Simulation summary

[DFT (PBEsol)] hexagonal PdZn3 (space group No. 187): DOS within ~0.2 eV of E_F = 0.320 states/eV per atom, average electron speed at the Fermi level = 7.896 10⁵ m/s, G_H = 38.64 GPa, Hill-averaged Young's modulus = 104.1 GPa, C11 = 150.1 GPa, C12 = 90.16 GPa
[DFT (PBE)] Sr2AlSbO6 (space group Fm-3m), +1.5% uniaxial strain along [110]: conduction-band effective mass = 0.27 m_0
[PBE+D3(BJ)] tetragonal Cu2I6LiSb (space group No. 83): V/N = 34.8 Å³ per atom
[GLLB-SC] rhombohedral GaInO3 (space group No. 161), (11-20) plane strained biaxially by +1.5%: conduction-band effective mass = 0.22 m_0
[PBE+D3(BJ)] Mo4S5Se3 (space group P3m1), -1% biaxial strain in the (0001) plane: frequency of the lowest Γ-point optical mode (negative values denote imaginary frequencies) = 22.01 1/cm
[PET-MAD-S 1.6 (machine-learned potential)] tetragonal Se5TaV (space group No. 107): V/N = 37.0 Å³ per atom
[DFT (PBE)] cubic I2Lu (space group No. 225): computed VBM–CBM gap = 0.00 eV
[DFT-LDA] rhombohedral Hf2N5Zr3 (space group No. 166) (remark: doubtful: it includes the strain energy of another functional's geometry): formation energy = -2.18 eV atom⁻¹
[DFT (PBEsol)] tetragonal F4MnRb2 (space group No. 139): lattice constant a = 4.213 Å, cell parameter along the c axis = 13.73 Å, mass per unit volume = 4.115 g/cm^3, average nearest-neighbor distance = 2.289 Å; vs expt.: a = 4.25, c = 13.92 Å (tetragonal, X-ray powder diffraction), density = 3.987 g/cm³ (K2NiF4 type, X-ray density)
[AM05] fcc Mo: V/N = 15.5 Å³ per atom; vs expt.: Mo (Im-3m): volume = 15.58 Å³/atom (diffraction)
[DFT (PBE)] rutile O2Sn, +1.6% strain along the [001] axis, no transverse cell relaxation: computed VBM–CBM gap = 0.85 eV; vs expt.: O2Sn (P42/mnm): band gap = 3.7 eV (n-type)
[DFT (PBEsol)] Ge2Au2Te5 (space group P3m1), P3m1 order with 14% unlike pairs: V/N = 25.2 Å³ per atom
[DFT (PBEsol)] trigonal AlInN2 (space group No. 156), uniaxially strained by +1.5% along [0001]: E_strain = 2.110 meV/atom, σ_uniaxial (tensile > 0) = 3.798 GPa
[DFT (PBEsol)] tetragonal MoO5W (space group No. 107): DOS within ~0.2 eV of E_F = 0.396 states/eV per atom
[DFT-LDA] K2Li8TaNbO10 (space group P1), +0.8% biaxial strain in the (010) plane: maximum first-shell Ta–neighbour separation r_max = 2.294 Å, strain component in the direction normal to (010) = -0.324 %
[BLYP] cubic F6K2Si (space group No. 225), uniaxially strained by +0.8% along [001]: E_strain = 0.085 meV/atom, σ_uniaxial (tensile > 0) = 0.238 GPa
[PET-OMat-S (machine-learned potential)] monoclinic NiPd4Si8Ti3 (space group No. 6): formation energy = -0.44 eV atom⁻¹
[PET-OMat-S (machine-learned potential)] monoclinic As2Ga3P (space group No. 9): formation energy = -0.36 eV atom⁻¹
[SevenNet-0 (machine-learned potential)] trigonal As3GaIn2 (space group No. 156): G_H = 19.91 GPa, Hill-averaged Young's modulus = 52.24 GPa, C11 = 76.27 GPa, C12 = 34.10 GPa, C13 = 30.17 GPa, C33 = 75.77 GPa
[DFT-LDA] 1T-HfS2, (0001) plane strained biaxially by -2%: E_strain = 10.22 meV/atom, direction-averaged in-plane stress σ_ip (positive for tension) = -3.857 GPa
[WC] orthorhombic InLiSe2, (010) plane strained biaxially by -1%: V/N = 26.1 Å³ per atom
[optB88-vdW] tetragonal CHfNTi (space group No. 123) (remark: without LO-TO splitting): ω_max(Γ) = 616 1/cm
[DFT (PBEsol)] rhombohedral N8Sn3Zr3 (space group No. 166): computed smallest direct gap = 1.776 eV
[PBE0@PBE] orthorhombic O9TeW2 (space group No. 65), +1.5% [001]/[010] shear strain: computed VBM–CBM gap = 2.87 eV